When PtSeTe (P3m1, No. 156) (uniaxial strain ∥ [1-100]: +1%) is calculated with r²SCAN+D3(BJ), the mean atomic volume is 22.5 Å³ per atom.

We ran DFT-PBEsol on vacancy-ordered double perovskite cesium hexaiodostannate (-2% biaxial strain parallel to (001)) and found that its mean atomic volume is 42.1 Å³ per atom. Experimentally, unstrained Cs2SnI6 (Fm-3m) has a volume of 43.67 Å³/atom (293 K, diffraction).

When Ru2WTi (P4/mmm, No. 123) (-1.5% biaxial strain parallel to (001)) is calculated with PET-OMAD-S (machine-learned potential), the mean atomic volume is 14.1 Å³ per atom.

We ran PET-OMat-S (machine-learned potential) on Co2Zr (Fd-3m, No. 227) (+1% biaxial strain parallel to (001)) and found that its mean atomic volume is 13.8 Å³ per atom. Measurements on unstrained Co2Zr (Fd-3m) find a volume of 13.89 Å³/atom (diffraction).

We ran optB88-vdW on ZnPb2F6 (I4/mmm, No. 139) (pressurized to 5 GPa) and found that its mean atomic volume is 13.4 Å³ per atom.

We ran DFT-r2SCAN on PbMg5S3Se3 (Cm) and found that its mean atomic volume is 26.1 Å³ per atom.

We ran PET-OMat-S (machine-learned potential) on α-quartz GeO2 (P3221) (at 4.5 GPa) and found that its mean atomic volume is 12.9 Å³ per atom. As measured, GeO2 (P3221) at ambient pressure has a volume of 13.53 Å³/atom (diffraction).

When Pb3P2O8 (C2, No. 5) is calculated with DFT-PBEsol, the mean atomic volume is 14.0 Å³ per atom. In experiments on Pb3P2O8 (C2/c), the volume is 13.93 Å³/atom (diffraction).

We ran DFT (LDA) on ordered Ta0.5Nb0.5O2 (Cmmm, No. 65) (pressurized to 12 GPa) and found that its mean atomic volume is 11.2 Å³ per atom.

When Pb7C3Ge4 (R3m, No. 160) is calculated with DFT-PBE, the mean atomic volume is 27.1 Å³ per atom.

When berndtite (tin disulfide) (P-3m1, No. 164) is calculated with DFT (LDA), the mean atomic volume is 21.8 Å³ per atom.

When Hf2Ni3Si4 (Cmce) (+2% biaxial strain in the (001) plane) is calculated with DFT-PBEsol, the mean atomic volume is 13.5 Å³ per atom.